Calculated properties

formula  space group  case  functional  result  observed
LaLuTa2O8  C2  -2.4% biaxial strain in the (100) plane  PBEsol  lattice constant a 7.005 Å; lattice constant b 10.80 Å; lattice constant c 4.954 Å; density 9.064 g/cm³; mean distance to the nearest neighbour 1.971 Å; shortest distance from O to its first shell of neighbours 1.863 Å  -
BaMg2P2  P-3m1, trigonal  -  PBE  lattice constant a 4.388 Å; lattice constant c 7.609 Å; density 3.245 g/cm³; mean distance to the nearest neighbour 2.770 Å  a = 4.367 Å (powder, Guinier X-ray diffraction)
2H delafossite CuInO2  -  -  PBE  lattice constant a 3.360 Å; lattice constant c 11.68 Å; density 6.117 g/cm³; mean distance to the nearest neighbour 1.942 Å; shortest distance from O to its first shell of neighbours 1.852 Å; longest distance from O to its first shell of neighbours 1.852 Å  -
ordered Ba0.5Ca0.5Ga2O4  Imm2, orthorhombic  -  PBEsol  lattice constant a 8.194 Å; lattice constant b 9.158 Å; lattice constant c 5.161 Å; density 5.011 g/cm³; mean distance to the nearest neighbour 1.947 Å; shortest distance from Ga to its first shell of neighbours 1.844 Å  a = 8.254, b = 9.208, c = 5.161 Å (293 K, diffraction, on the paper's own axes)
RuCoAl2  Fm-3m, cubic  -0.8% uniaxial strain along [111]  PBE  lattice constant a 5.861 Å; density 7.058 g/cm³; mean distance to the nearest neighbour 2.519 Å; shortest distance from Ru to its first shell of neighbours 2.525 Å; longest distance from Ru to its first shell of neighbours 2.542 Å; mean transverse strain 0.188 %  -
Ti2NbTa2C5  R3m, rhombohedral  -0.5% biaxial strain in the (0001) plane  PBE  lattice constant a 3.118 Å; lattice constant c 38.39 Å; density 9.411 g/cm³; mean distance to the nearest neighbour 2.202 Å; shortest distance from C to its first shell of neighbours 2.177 Å; longest distance from C to its first shell of neighbours 2.233 Å  -
ordered Hf0.5Zr0.25Ti0.25O2  Pm, monoclinic  -1.5% biaxial strain in the (001) plane  PBEsol  lattice constant a 5.620 Å; lattice constant b 3.345 Å; lattice constant c 7.396 Å; density 7.895 g/cm³; mean distance to the nearest neighbour 2.027 Å; shortest distance from Hf to its first shell of neighbours 2.046 Å  -
Zr3Mo3Si2  R32  -1% biaxial strain in the (0001) plane  PBEsol  lattice constant a 7.172 Å; lattice constant c 8.855 Å; density 7.801 g/cm³; mean distance to the nearest neighbour 2.604 Å; shortest distance from Mo to its first shell of neighbours 2.543 Å; longest distance from Mo to its first shell of neighbours 3.148 Å  -
Si7C  P-43m, cubic  -  r2SCAN  lattice constant a 5.169 Å; density 2.508 g/cm³; mean distance to the nearest neighbour 2.130 Å; shortest distance from C to its first shell of neighbours 2.015 Å; longest distance from C to its first shell of neighbours 2.015 Å  -
ordered GaSe0.5S0.5  P-6m2, hexagonal  +2% uniaxial strain along [1-100]  PBE+D3(BJ)  lattice constant a 3.744 Å; lattice constant c 15.63 Å; density 4.437 g/cm³; mean distance to the nearest neighbour 2.419 Å; shortest distance from S to its first shell of neighbours 2.383 Å; longest distance from S to its first shell of neighbours 2.399 Å  -
Hf2Zr3O10  I4/mmm  +1.5% biaxial strain in the (001) plane  PBE  lattice constant a 3.660 Å; lattice constant c 25.37 Å; density 7.726 g/cm³; mean distance to the nearest neighbour 2.223 Å; shortest distance from O to its first shell of neighbours 2.220 Å; longest distance from O to its first shell of neighbours 2.232 Å  -
Cd2LiGe  F-43m, cubic  -  r2SCAN  lattice constant a 6.782 Å; density 6.482 g/cm³; mean distance to the nearest neighbour 2.937 Å; shortest distance from Li to its first shell of neighbours 2.937 Å; longest distance from Li to its first shell of neighbours 2.937 Å  -
Er3Ni2GeP  Pbcm  -  PBE  lattice constant a 5.440 Å; lattice constant b 7.559 Å; lattice constant c 12.45 Å  -
Mg2CdSnO4  P4mm, tetragonal  -  rev-vdW-DF2  lattice constant a 3.918 Å; lattice constant c 7.457 Å; density 4.987 g/cm³; mean distance to the nearest neighbour 2.082 Å  -
Ba3Ir2MnO9  P63/mmc, hexagonal  -  PBE+U  lattice constant a 5.851 Å; lattice constant c 14.47 Å  -
EuDyCuS3  Pnma, orthorhombic  -  PBE+U  lattice constant a 10.29 Å; lattice constant b 3.931 Å; lattice constant c 12.97 Å  -